Within r2SCAN, trigonal RbAl$_9$Ti$_2$O$_{18}$ (space group P$\bar{3}$m1) is found to have a B$_0$ of 50 GPa.
Within r2SCAN+rVV10, monoclinic Be$_2$InAsTe$_2$ (space group Cc) is found to have a B$_0$ of 59 GPa.
Sr2ZnP2 (space group Cmc21) was studied in r2SCAN+rVV10, where its B$_0$ equals 52 GPa.
Within r2SCAN+U, CuIn3V4O16 (space group P2/m) is found to have a B$_0$ of 89 GPa.
Within r2SCAN+rVV10, rhombohedral RbBiS$_2$ (space group R$\bar{3}$m) is found to have a B$_0$ of 44 GPa.
Within r2SCAN, orthorhombic Sr$_5$O$_4$Te (space group Cmmm) is found to have a B$_0$ of 66 GPa.
orthorhombic Li$_6$MgTe$_4$ (space group Cmcm) was studied in r2SCAN+rVV10, where its B$_0$ equals 26 GPa.
Within r2SCAN+rVV10, rhombohedral CdSc$_2$SeS$_3$ (space group R$\bar{3}$m) is found to have a B$_0$ of 76 GPa.
tetragonal SrY$_2$Ga$_2$O$_5$S$_2$ (space group I4/mmm) was studied in r2SCAN+rVV10, where its B$_0$ equals 144 GPa.
Within r2SCAN+rVV10, Au<sub>11</sub>Be<sub>6</sub>AgO<sub>24</sub> (space group Cm, no. 8) is found to have a B$_0$ of 120 GPa.
tetragonal silicon(IV) oxide (SiO$_2$) (space group I4$_1$/amd) was studied in r2SCAN, where its B$_0$ equals 52 GPa. Measurements on SiO2 (rutile type, P42/mnm) find a bulk modulus of 313 GPa (single crystal, single-crystal XRD compression).
Within r2SCAN, tetragonal Cd$_{14}$TiTe$_{16}$ (space group P$\bar{4}$2m) is found to have a B$_0$ of 34 GPa.
monoclinic Y$_2$MgNiO$_6$ (space group P2$_1$/c) was studied in r2SCAN+U, where its B$_0$ equals 181 GPa.
triclinic BeZr$_4$Ta$_2$Br$_{12}$ (space group P$\bar{1}$) was studied in r2SCAN+rVV10, where its B$_0$ equals 30 GPa.
Within r2SCAN+U, pyrochlore Pt$_2$In$_2$O$_7$ is found to have a B$_0$ of 222 GPa.
Within r2SCAN, monoclinic Mn$_5$O$_4$ (space group Cm) is found to have a B$_0$ of 122 GPa.
Within r2SCAN, KTlAl2As4S10 (space group P1) is found to have a B$_0$ of 14 GPa.
Within r2SCAN, rhombohedral ScIrH$_6$ (space group R$\bar{3}$m) is found to have a B$_0$ of 94 GPa.
trigonal Co$_5$Si (space group P$\bar{3}$m1) was studied in r2SCAN, where its B$_0$ equals 205 GPa.
B2 RuAl (space group Pm-3m) was studied in r2SCAN, where its B$_0$ equals 222 GPa. Experimentally, it has a bulk modulus of 208 GPa.
Within r2SCAN+rVV10, trigonal CsK$_2$Sc$_9$Te$_{12}$ (space group P$\bar{3}$1m) is found to have a B$_0$ of 45 GPa.
monoclinic HfSn$_3$O$_8$ (space group P2/c) was studied in r2SCAN, where its B$_0$ equals 199 GPa.
Within r2SCAN, rhombohedral thallium antimony disulfide (TlSbS$_2$) (space group R$\bar{3}$) is found to have a B$_0$ of 20 GPa.
GaAlIr2Te8 (space group Cm) was studied in r2SCAN+D4, where its B$_0$ equals 39 GPa.
trigonal BiHfTaO$_6$ (space group P312) was studied in r2SCAN, where its B$_0$ equals 149 GPa.
Ti2AlC MAX phase (space group P63/mmc) was studied in r2SCAN, where its B$_0$ equals 147 GPa. As measured, it has a bulk modulus of 144 GPa (polycrystal, ultrasonic speeds of sound).
Within r2SCAN+rVV10, rock-salt cadmium(II) selenide is found to have a B$_0$ of 74 GPa. Experimentally, it has a bulk modulus of 74 GPa (6-coordinate, high-pressure phase).
monoclinic W$_2$Re$_2$O$_{13}$ (space group C2) was studied in r2SCAN+U+rVV10, where its B$_0$ equals 30 GPa.
Within r2SCAN, rhombohedral Re$_3$CoSi$_4$ (space group R3) is found to have a B$_0$ of 254 GPa.
Within r2SCAN+rVV10, Ra6AgS5 (space group P-3m1) is found to have a B$_0$ of 37 GPa.
Within r2SCAN, tetragonal Ta$_4$NbWRe$_4$ (space group I4/mmm) is found to have a B$_0$ of 285 GPa.
Within r2SCAN+U, FeAl8Mo7O24 (space group Pm) is found to have a B$_0$ of 138 GPa.